DFT results

* SbBN<sub>2</sub> (P3m1): PET-OMAD-S (machine-learned potential) lowest optical phonon at the zone centre (negative if imaginary) 168.2 cm⁻¹
* AuInSe<sub>2</sub> (I4/mcm): LDA (remark: doubtful) density of states within about 0.2 eV of the Fermi level 0.280 states/eV per atom
* SmMn<sub>6</sub>Ge<sub>6</sub> (P6/mmm): PBE formation energy -0.29 eV per atom
* InAl<sub>2</sub>P<sub>2</sub>As (P3m1): SevenNet-l3i5 (machine-learned potential) (remark: without LO-TO splitting) highest zone-center phonon 392 cm⁻¹
* NiFe (Pm-3m): PBE magnetic moment 1.76 μB per atom; vs measured: Fe0.5Ni0.5 (alloy, Fm-3m): saturation moment per atom 1.69 μB (experimental value quoted from Swartzendruber et al.)
* ThGeO4 (I41/amd), -2% uniaxial strain along [100]: r2SCAN+rVV10 theoretical smallest direct gap 4.765 eV
* NbZrO<sub>4</sub> (P4/mmm): SevenNet-l3i5 (machine-learned potential) formation energy -2.74 eV per atom
* beta-bismuth(I) iodide, +1.5% uniaxial deformation along [100], cell otherwise fixed: LDA electron effective mass 0.17 electron masses; vs measured: BiI (C2/m): electron mass 0.15 m_e (2.6e+18 carriers per cm³, in the basal plane, Shubnikov-de Haas cyclotron mass)